DFT results

The (110) surface plane of As2GaLiNa2 in Cmce (4.6 Å film) was studied in HSE06@PBE, where its theoretical band gap equals 1.41 eV.
Within PW91, Ge2Pd6Si in P-6 is found to have a theoretical band gap of 0.00 eV.
Within DFT (PBEsol), the (11-20) surface of InGa2AlSb4 in P3m1 (6.6 Å film) is found to have a theoretical band gap of 0.46 eV.
Within HSE06@PBE, a 2D sheet of ordered In0.5Ga0.5Se0.5Te0.5 in R3m (3 layers) is found to have a theoretical band gap of 1.20 eV.
Within DFT (r2SCAN), the (010) surface plane of Ag2Ni3Sn2 in Cm (10.0 Å film) is found to have a theoretical band gap of 0.00 eV.
Within HSE06@PBE, the (11-20) surface plane of ordered In0.5Al0.5Sb in R3m (9.1 Å film) is found to have a theoretical band gap of 1.35 eV.
rock-salt AlN was studied in HSE06@PBE, where its theoretical band gap equals 5.79 eV. When AlN (wurtzite, P63mc) is measured, the band gap is 6.28 eV (300 K).
The (11-20) surface of CdZnTe2 in R3m (4.4 Å film) was studied in PBE0@PBE, where its theoretical band gap equals 3.64 eV.
Within vdW-DF-cx, a sheet of alpha-SnO in P4/nmm (3 layers) is found to have a theoretical band gap of 0.52 eV. Measurements on SnO (P4/nmm) find an optical gap of 4.2 eV (nanostructure, 1 layer, electron energy-loss onset).
Within PBEsol+D3(BJ), a film, in (0001) orientation, of Ag (about 7 Å thick, with Cu for the outermost Ag) is found to have a theoretical band gap of 0.00 eV.
Within DFT (PBE), Cl3CsPb in Pnma is found to have a theoretical band gap of 3.29 eV.
The (100) surface plane of ordered Ga0.2Al0.8As in I-4 (18.0 Å film) was studied in hybrid DFT (HSE06), where its theoretical band gap equals 1.22 eV.
Within hybrid DFT (HSE06), S2Se2Te2Zr3 in C2 is found to have a theoretical band gap of 0.68 eV.
The (010) surface plane of ordered AlP0.75As0.25 in Cm (5.9 Å film) was studied in rev-vdW-DF2, where its theoretical band gap equals 0.37 eV.
Within DFT (PBE), a film, in (100) orientation, of ordered Sc0.5In0.5N (about 10 Å thick ({110} on the underlying cubic axes), with Ga for the outermost Sc) is found to have a theoretical band gap of 0.00 eV.
As2HgNaSb2Sc3 in Cmm2 was studied in DFT (PBE), where its theoretical band gap equals 0.17 eV.
A 2D sheet of AlBr2N2Nb in Pm (1 layer) was studied in hybrid DFT (HSE06), where its theoretical band gap equals 2.09 eV.
Within DFT (PBE), GeSi2Sn3 in Imm2 is found to have a theoretical band gap of 0.00 eV.
Within vdW-DF-C09, the (001) surface of rock-salt TiN in Fm-3m (18.9 Å film) is found to have a theoretical band gap of 0.00 eV. When bulk TiN (rock-salt (B1), Fm-3m) is measured, the band gap is 0 eV (a metal, no gap).
ordered PdSi0.25Ge0.75 in Pm was studied in DFT (PBE), where its theoretical band gap equals 0.00 eV.
Within revPBE, the (001) surface plane of MoPt2-type Ni2V (18.8 Å film) is found to have a theoretical band gap of 0.00 eV.
Within PBE0@PBE, the (010) surface of LaYO3 in P21/m (3.8 Å film) is found to have a theoretical band gap of 5.31 eV.
Within DFT (PBE), the (11-20) surface plane of CuS2Zn in P3m1 (7.5 Å film) is found to have a theoretical band gap of 0.00 eV.
The (100) surface of Si3CGe2 in I-4m2 (3.6 Å film) was studied in DFT (PBE), where its theoretical band gap equals 0.18 eV.
Within BLYP, Fe6Mn in C2/m is found to have a theoretical band gap of 0.00 eV.
Within DFT (PBE), a (100) film of ZrTiSi2 (about 8 Å thick (on the ordered crystal's own axes)) is found to have a theoretical band gap of 0.00 eV.
Within DFT (PBE), the (11-20) surface plane of ordered Ga0.25Al0.75P0.25As0.75 in R3m (10.0 Å film) is found to have a theoretical band gap of 0.87 eV.
A sheet of B2O3 in R-3c (2 layers) was studied in rev-vdW-DF2, where its theoretical band gap equals 4.94 eV. Experimentally, bulk B2O3 (α, hexagonal, P3121) has a band gap of 9.0 eV.
demicheleite-(Cl) (BiClS) was studied in HSE06@PBE, where its theoretical band gap equals 2.49 eV. Experimentally, it has a band gap of 1.89 eV (experimental value quoted from Springer Materials).
The (0001) surface plane of hcp Au (17.1 Å film) was studied in DFT-LDA, where its theoretical band gap equals 0.00 eV. In the lab, bulk Au (Fm-3m) shows a band gap of 0 eV (a metal, no gap).
CGe2N8Si3 in Pm was studied in HSE06@PBE, where its theoretical band gap equals 3.07 eV.
Within DFT-LDA, AgBi2I8Li in C2/m is found to have a theoretical band gap of 0.59 eV.